Computed values

* tetragonal copper aluminum telluride (CuAlTe₂) [I-42d]: PBE volume 28.1 Å^3/atom
* tetragonal MnCoNi₆ [P4/mmm]: MEAM (force field) volume 11.1 Å^3/atom
* δ-titanium dihydride: PBEsol volume 7.0 Å^3/atom [experimental value: volume 7.42 Å³/atom (diffraction)]
* monoclinic Ga₂AlBP₄ [Pm]: PET-MAD-S 1.6 (machine-learned potential) volume 18.0 Å^3/atom
* trigonal ordered Hf₀.₇₅Zr₀.₂₅Se₂ [P-3m1]: PBE+D3(BJ) volume 24.3 Å^3/atom
* monoclinic ordered Zr₀.₄Ti₀.₆N [C2/m]: SevenNet-l3i5 (machine-learned potential) volume 10.7 Å^3/atom
* cubic Zr₄CN₃ [Pm-3m]: PBEsol volume 12.0 Å^3/atom
* Ti2CO [R-3m]: PBEsol volume 9.8 Å^3/atom
* orthorhombic calcium chloride [Pnnm]: PBEsol volume 27.2 Å^3/atom [experimental value: volume 28.09 Å³/atom (diffraction)]
* 1T-tin(IV) selenide [P-3m1]: PBE+D3(BJ) volume 25.6 Å^3/atom [experimental value: volume 25.64 Å³/atom (diffraction)]
* trigonal PtHgSi₂ [P-3m1]: SevenNet-l3i5 (machine-learned potential) volume 19.7 Å^3/atom
* defect chalcopyrite CdAl2Se4 [I-4]: r2SCAN volume 26.1 Å^3/atom [experimental value: volume 25.20 Å³/atom (diffraction)]
* rhombohedral MoSeTe [R3m]: SevenNet-0+D3(BJ) (machine-learned potential) volume 22.4 Å^3/atom
* ScTaAl2 [Pmn21]: PBEsol volume 18.3 Å^3/atom
* HfZrO4 [I41/a]: revPBE volume 11.7 Å^3/atom
* trigonal Cs₂LiGaF₆ [P-3m1]: PET-MAD-S 1.6 (machine-learned potential) volume 16.9 Å^3/atom [experimental value: volume 17.20 Å³/atom (diffraction)]
* Ir2PdNi3Si3 [Amm2]: PBEsol volume 12.2 Å^3/atom
* AlInO3 [R3c]: LDA volume 9.9 Å^3/atom
* monoclinic zirconium oxide: r2SCAN volume 11.8 Å^3/atom [experimental value: volume 11.74 Å³/atom (diffraction)]
* orthorhombic W₂MoS₃O₆ [Cmmm]: PBEsol volume 18.2 Å^3/atom
* monoclinic BaSrIn₂O₅ [Cm]: PBE volume 17.0 Å^3/atom
* orthorhombic calcium magnesium silicide (CaMgSi) [Pnma]: PBEsol volume 22.3 Å^3/atom [experimental value: volume 22.93 Å³/atom (296 K, diffraction)]
* trigonal CsTlI₂ [P-3m1]: PBE volume 52.5 Å^3/atom
* Al6GaBAs8 [P3m1]: GFN1-xTB (tight binding) volume 20.9 Å^3/atom
* cubic ordered Ta₀.₇₅Nb₀.₂₅ [Fm-3m]: r2SCAN volume 18.2 Å^3/atom
* trigonal Ta₃Nb₃CN₂ [P3]: PBEsol volume 13.3 Å^3/atom
* orthorhombic ordered Hf₀.₂₅Zr₀.₇₅O₂ [Immm]: r2SCAN volume 12.8 Å^3/atom
* tetragonal KCdSb [P4/nmm]: r2SCAN volume 32.2 Å^3/atom
* oP10-iron tetraboride: PBEsol volume 7.0 Å^3/atom [experimental value: volume 7.28 Å³/atom (diffraction)]
* Zr2Co2BiSb [P-4m2]: PET-OMat-S (machine-learned potential) volume 19.5 Å^3/atom
* zinc-blende Si₀.₅Ge₀.₅: PET-OMat-S (machine-learned potential) volume 22.0 Å^3/atom
* cubic KWO₃ [Pm-3m]: PET-OMAD-S (machine-learned potential) volume 12.1 Å^3/atom